Computed values

According to band alignment in G0W0 (on r2SCAN's bands), TlScTiO₄ (001) (#129) (remark: the crystal distorts in a learned potential) has an E_vac − E_VBM (G0W0, lowest-energy surface) of 5.16 eV and an electron affinity from one-shot GW of 1.96 eV.

According to r2SCAN meta-GGA, corundum-type titanium sesquioxide (011̄2) has a r2SCAN-calculated hydrogen adsorption energy ΔE_H of -0.13 eV.

At the r2SCAN with independent particles and B3LYP's gap, at long wavelengths level, Zn₁₆Ga₈PO₁₆N₇ (#6) (gap: own, wavelength: 589, thickness: 500) shows a static refractive index in the independent-particle approximation of 2.10 and a long-wavelength birefringence in the independent-particle approximation of 0.032.

At the r2SCAN meta-GGA level, Zr₂CuGe₂ (112) (#12) shows a WF of 4.35 eV.

According to r2SCAN meta-GGA, Ta3In (Pm-3n) (slab: large) has a r2SCAN-calculated hydrogen adsorption energy ΔE_H of -1.14 eV.

According to an optimally tuned hybrid with spin-orbit coupling, α-gallium germanium telluride has a computed band-gap energy of 0.84 eV.

According to r2SCAN+rVV10, α-SrSiO3 (C2/c) has a volume per atom of 14.7 A^3/atom. In the lab, SrSiO3 (C2/c) shows a volume of 14.87 Å³/atom (293 K, diffraction).

At the the study of a defect (r2SCAN, against HSE06's band edges, with one trapped carrier's self-interaction removed) level, Ag substituting for Mg (Ag(Mg)) in rock-salt magnesium sulphide (#225) shows an E_f(defect) at E_F = (E_V + E_C)/2 for the most favorable chemical potentials of 0.16 eV.